Computed values

TbB2 (terbium diboride) (space group P6/mmm) by LDA+U => N(E) within ~0.2 eV of E_F 0.402 states/eV per atom, average Fermi velocity 5.422 10⁵ m/s, near-E_F spin polarization -17.82 %, largest atomic spin magnetic moment 6.031 Bohr magnetons; vs experiment: ordered moment = 8.3 μB (for Tb, 5 K, neutron powder diffraction)
CuNi3Co2(0001) surface (space group P-3m1), 6.1 Å film by SOGGA => N(E) within ~0.2 eV of E_F 1.416 states/eV per atom, largest atomic spin magnetic moment 1.778 Bohr magnetons
Mo3W2Ta3(010) surface (space group Immm), 9.0 Å film by r²SCAN+SOC (remark: doubtful) => N(E) within ~0.2 eV of E_F 0.576 states/eV per atom
CuPdHf(110) surface (space group P4/mmm), 7.1 Å film by r2SCAN meta-GGA => N(E) within ~0.2 eV of E_F 0.610 states/eV per atom
Al2RhLa, slab model of the (001) surface, about 11 Å thick (on the ordered crystal's own axes) by DFT-LDA => N(E) within ~0.2 eV of E_F 0.651 states/eV per atom
Au3Cu (space group Pm-3m), (311) surface, 4.8 Å film by WC => N(E) within ~0.2 eV of E_F 0.271 states/eV per atom
TiAl2 (space group Pmmn), (001) surface, 8.4 Å film by DFT-LDA => N(E) within ~0.2 eV of E_F 0.873 states/eV per atom
Zn4PtLa5 (space group P4/mmm) by HSE03 => N(E) within ~0.2 eV of E_F 0.807 states/eV per atom
Ir3Ti4(10-10) surface (space group P6_3/m), 12.9 Å film by r²SCAN+SOC => N(E) within ~0.2 eV of E_F 0.694 states/eV per atom
ScGe3 (space group Cmcm), (001) surface, 7.6 Å film by DFT-LDA => N(E) within ~0.2 eV of E_F 0.413 states/eV per atom
Au2Pd8Te(100) surface (space group C2/m), 20.6 Å film by HSE06 hybrid DFT => N(E) within ~0.2 eV of E_F 0.424 states/eV per atom
InZnSc(11-20) surface (space group P6_3mc), 4.5 Å film by HSE06 hybrid DFT => N(E) within ~0.2 eV of E_F 0.455 states/eV per atom
PtBa2, slab model of the (11-20) surface, about 9 Å thick, with Cu for the outermost Pt by r2SCAN meta-GGA (remark: doubtful) => N(E) within ~0.2 eV of E_F 0.917 states/eV per atom
PdMoTiHf(110) surface (space group P4mm), 6.8 Å film by r2SCAN meta-GGA => N(E) within ~0.2 eV of E_F 0.961 states/eV per atom
TaVMo, (100) film, about 8 Å thick (on the ordered crystal's own axes), with Ti for the outermost V by rMS-RPBEl => N(E) within ~0.2 eV of E_F 0.904 states/eV per atom
L21 AlNi2Ta(110) surface, 10.5 Å film by DFT (PBEsol) => N(E) within ~0.2 eV of E_F 0.643 states/eV per atom
Zr2InAl (space group Pmmm), (110) surface, 7.5 Å film by r2SCAN meta-GGA => N(E) within ~0.2 eV of E_F 0.912 states/eV per atom
Ni2ZnAl2 (space group P-3m1), (0001) surface, 9.7 Å film by DFT-LDA => N(E) within ~0.2 eV of E_F 0.456 states/eV per atom
In2Ga2N3As (space group R3m) by DFT (PBEsol) => N(E) within ~0.2 eV of E_F 0.094 states/eV per atom
RuLa2Si(11-20) surface (space group R3m), 4.2 Å film by r2SCAN meta-GGA => N(E) within ~0.2 eV of E_F 1.195 states/eV per atom
NiPt2Co(110) surface (space group Pmm2), 6.5 Å film by r2SCAN meta-GGA => N(E) within ~0.2 eV of E_F 0.839 states/eV per atom, largest atomic spin magnetic moment 2.212 Bohr magnetons
CaAs (space group P-62m), (10-10) surface, 18.0 Å film by DFT (PBEsol) => N(E) within ~0.2 eV of E_F 0.184 states/eV per atom
CuHfSc (space group I4mm) by HSE06 hybrid DFT => N(E) within ~0.2 eV of E_F 0.947 states/eV per atom, average Fermi velocity 2.677 10⁵ m/s
AlCuMg2(0001) surface (space group P6_3/mmc), 12.6 Å film by HSEsol => N(E) within ~0.2 eV of E_F 0.294 states/eV per atom